orthorhombic Bi2GeO5 [Cmc21] by DFT (r2SCAN) => volume 14.7 Å³/atom; vs lab value: volume 14.46 Å³/atom (diffraction)